Calculated properties

Cd2ZnS2Te [P3m1], (11-20) surface, 4.1 Å film by HSE03+SOC => theoretical energy gap 2.9 eV
InGa2Al3Sb2P4 [P1] by HSE12s => theoretical energy gap 1.6 eV
TeO2 [Fdd2], (010) surface, 10.6 Å film by HSE06 => theoretical energy gap 4.6 eV [observed: bulk TeO2 (α, P41212): optical gap 3.75 eV]
MoZrTi2Se8 [C2/m, #12], nanosheet, 2-layer by PBEsol+DMFT => theoretical energy gap 0.0 eV
Ag2Cr2SbS6 [C2/m, #12], (010) facet, thickness t = 16.1 Å by HSE06 => theoretical energy gap 0.8 eV
WRhPt [Imm2], (100) surface, 6.8 Å film by LDA => theoretical energy gap 0.0 eV
B4CO4 [I-4, #82], (110) facet, thickness t = 12.1 Å by GW (G0W0@r2SCAN) => theoretical energy gap 7.1 eV
Zn4Cu4Ca [I4/m, #87], (101) facet, thickness t = 3.8 Å by HSE03 => theoretical energy gap 0.0 eV
CuLaCa2 [P4mm, #99] by PBEsol => theoretical energy gap 0.0 eV
Al3CoRh2 [P4/mmm, #123], (101) facet, thickness t = 11.1 Å by PBEsol => theoretical energy gap 0.0 eV
InBr2 [Pnna] by HISS => theoretical energy gap 3.8 eV
vanadium digermanide [I4/mmm, #139], (100) facet, thickness t = 6.5 Å by PBEsol => theoretical energy gap 0.0 eV
Bi3Au2 [P6_3/mmc, #194], (0001) facet, thickness t = 13.3 Å by HSE06 => theoretical energy gap 0.0 eV
Ti2VSi3 [Amm2], (010) surface, 7.5 Å film by PBEsol => theoretical energy gap 0.0 eV
SnIn2ZnSr [I4mm, #107], (100) facet, thickness t = 4.7 Å by r2SCAN => theoretical energy gap 0.0 eV
Fe2EuP2 [I4/mmm, #139], (101) facet, thickness t = 3.5 Å by HSEsol => theoretical energy gap 0.0 eV [observed: bulk Fe2EuP2 (I4/mmm): band gap 0 eV (metallic, no gap)]